When InGa3N4 (P-4m2) (+2.4% biaxial strain in the (001) plane) is calculated with GW (G0W0@PBE), the calculated smallest direct gap is 1.557 eV. Experimentally, InGa3N4 (alloy, P63mc) has a band gap of 2.55 eV (film, 105 nm, 295 K, optical transmission).

When Sc2O3 (P-3m1, No. 164) is calculated with DFT-HSE06, the calculated smallest direct gap is 5.706 eV. When Sc2O3 (Ia-3) is measured, the band gap is 6.0 eV (approximate).

When TiO2 (P3_121, No. 152) (+1% [0001] uniaxial strain, lateral dimensions fixed) is calculated with DFT (LDA), the calculated smallest direct gap is 3.229 eV. In experiments on unstrained TiO2 (anatase, I41/amd), the smallest direct gap is 3.5 eV.

When In3AlO6 (R3) (+1.6% biaxial strain in the (0001) plane) is calculated with DFT (LDA), the calculated smallest direct gap is 1.878 eV.

We ran DFT-PBE on KLaZr2O6 (Pmm2) (at 8 GPa) and found that its calculated smallest direct gap is 3.378 eV.

We ran DFT (LDA) on MgGeO3 (P4mm, No. 99) and found that its calculated smallest direct gap is 2.719 eV. Experimentally, MgGeO3 (Pbca) has an optical gap of 5.68 eV (polycrystal, 295 K, diffuse reflectance).

We ran DFT-PBEsol on AlTaO4 (P-4m2) and found that its calculated smallest direct gap is 2.944 eV.

When rock-salt CsBr is calculated with DFT-HSE06, the calculated smallest direct gap is 5.622 eV. In the lab, CsBr (CsCl type, Pm-3m) shows a band gap of 7.3 eV (mostly low-temperature values).

We ran HSE06@PBE on layered Cs3Sb2I9 (biaxial ε∥ = +1.6%, (0001) plane) and found that its calculated smallest direct gap is 2.032 eV.

We ran HSEsol on In2GeHfO7 (Cm) and found that its calculated smallest direct gap is 3.900 eV.

We ran PBE+U+D3(BJ)-ATM on ZrGeO4 (P4/nbm) and found that its calculated smallest direct gap is 3.613 eV.

When CdSnO2 (P4/nmm, No. 129) is calculated with HSE06@PBE, the calculated smallest direct gap is 1.828 eV.

We ran HSE06@PBE on Al3P2As (Imm2) (-1.5% uniaxial strain along [001]) and found that its calculated smallest direct gap is 2.277 eV.

We ran DFT-HSE06 on InGa2As3 (Imm2, No. 44) (under 0.5 GPa pressure) and found that its calculated smallest direct gap is 0.998 eV.

When Cd2SeTe (R3m) is calculated with DFT-r2SCAN, the calculated smallest direct gap is 0.646 eV.

When AlB3N4 (Imm2, No. 44) (under 2 GPa pressure) is calculated with WC, the calculated smallest direct gap is 2.626 eV.